Calculated properties

Crystal  Space group  System  Functional  Result  expt.
Zn3CdO4  Cm  -  GLLB-SC  reciprocal of the direction-averaged inverse hole effective mass 0.617 m_e  -
wurtzite MgTe  -  (0001) plane strained biaxially by -1.2%  DFT-PBEsol  cell volume per atom 33.0 A^3/atom  unstrained MgTe (P63mc): volume = 33.00 Å³/atom (diffraction)